Simulation summary

1. Mg(0001) grown on 4H SiC(0001)A: r²SCAN+rVV10 (remark: this method failed a lab check: work of separation) work of separation per unit area 2.65 J/m2
2. Cd9O2S7 (P21): HSE06 with spin-orbit coupling where it matters, at 300 K n-type DOS effective mass m$_{d}$* at the HSE06 level 0.17 m0
3. CuAl$_{2}$SiBS$_{7}$ (P3$_{1}$): r2SCAN mass per unit volume 2.50 g/cm^3, ΔE vs. competing phases 134 meV atom⁻¹, cohesive energy E$_{c}$ 4.30 eV atom⁻¹
4. MoSe$_{2}$(0001) grown on TeO$_{3}$(0001): r²SCAN+rVV10 work of separation per unit area 0.786 J/m2, minimum distance across the interface d$_{min}$ 1.67 Å, potential step due to the interface dipole -2.24 eV
5. monolayer WTeS stacked on monolayer Mo$_{x}$W$_{1-x}$Se$_{2}$ (x = 0.25): r²SCAN+rVV10 areal binding energy 17.6 meV Å⁻², interface spacing 3.45 Å, interface dipole barrier 0.0461 eV
6. Im-3m Fe(110) on Fm-3m CaO(100), fit 2: r²SCAN+rVV10 minimum distance across the interface d$_{min}$ 1.90 Å, potential step due to the interface dipole 2.43 eV
7. NbW$_{9}$ (013) surface (P2/m): r2SCAN surface energy σ 3.61 J/m2
8. Ti$_{6}$Sn$_{2}$N (I4/mmm): r2SCAN (remark: the magnetic order is undecided) net magnetization 0.00 μ_B/atom
9. Fm-3m AgBr(100) on P4/nmm LaSF(001): r²SCAN+rVV10 work of separation per unit area 0.921 J/m2, minimum distance across the interface d$_{min}$ 2.57 Å, potential step due to the interface dipole -0.245 eV
10. amorphous SiO$_{2}$/HfO$_{2}$ with a mixed-oxide dipole layer (50% Cs, 50% Na): r2SCAN (remark: a learned potential made the glass) added stack thickness Δt 2.77 Å, (E − E$_{crystalline}$ oxide) per cation -1.46 eV
11. BeSe(110) grown on c-BN(110): r²SCAN+rVV10 work of separation per unit area 1.08 J/m2, minimum distance across the interface d$_{min}$ 1.73 Å, potential step due to the interface dipole -0.0611 eV
12. BiOCl(001) grown on BaTe$_{3}$(001): r²SCAN+rVV10 work of separation per unit area 0.206 J/m2, minimum distance across the interface d$_{min}$ 3.57 Å, potential step due to the interface dipole 0.291 eV
13. LiHo$_{2}$Pt$_{3}$ (C2/m): r2SCAN V/N 18.7 Å³/atom
14. NaBr(100)/AlP(110) heterojunction: r²SCAN+rVV10 with HSE06 band edges barrier height for holes going from NaBr to AlP -2.27 eV, barrier height for electrons going from AlP to NaBr 0.807 eV
15. Fm-3m Ag(100) on Pm-3m KHgF3(100): r²SCAN+rVV10 minimum distance across the interface d$_{min}$ 2.21 Å, potential step due to the interface dipole -1.32 eV
16. cubic BaF2(111) grown on cubic Tl2PtCl6(111): r²SCAN+rVV10 with HSE06 band edges barrier height for holes going from BaF$_{2}$ to Tl$_{2}$PtCl$_{6}$ -1.65 eV, barrier height for electrons going from Tl$_{2}$PtCl$_{6}$ to BaF$_{2}$ 4.63 eV
17. monolayer MoTe2 on Mg(10-10): r²SCAN+rVV10 with HSE06 band edges (remark: this method failed a lab check: a barrier's change between two contacts, against spectra) E$_{c}$ − E$_{F}$ at the interface 0.412 eV, E$_{F}$ − E$_{v}$ at the interface 0.964 eV
18. Fm-3m LiCl(100) on F-43m BN(110), fit 2: r²SCAN+rVV10 work of separation per unit area 0.489 J/m2, minimum distance across the interface d$_{min}$ 2.22 Å, potential step due to the interface dipole -0.657 eV
19. LaBN2 (R-3c): r2SCAN V/N 13.0 Å³/atom; vs experimental value: LaBN2 (P-1): volume 12.64 Å³/atom (diffraction)
20. W(110)/thortveitite-type Y$_{2}$Si$_{2}$O$_{7}$(110) interface: r²SCAN+rVV10 equilibrium interface separation d$_{eq}$ 1.66 Å
21. Sc$_{4}$CN$_{3}$ (P4/mmm): r2SCAN calculated band gap E$_{g}$ 0.00 eV
22. RbF(100)/NaLuS$_{2}$(10$\bar{1}$4) heterojunction: r²SCAN+rVV10 with HSE06 band edges barrier height for holes going from RbF to NaLuS$_{2}$ -4.67 eV, barrier height for electrons going from NaLuS$_{2}$ to RbF -0.179 eV
23. Si(100) with a CaSi overlayer: r2SCAN interfacial energy γ 0.583 J/m2
24. BiOI(001)/PbSe(100) heterojunction: r²SCAN+rVV10 with HSE06 band edges barrier height for holes going from BiOI to PbSe -2.33 eV, barrier height for electrons going from PbSe to BiOI -0.634 eV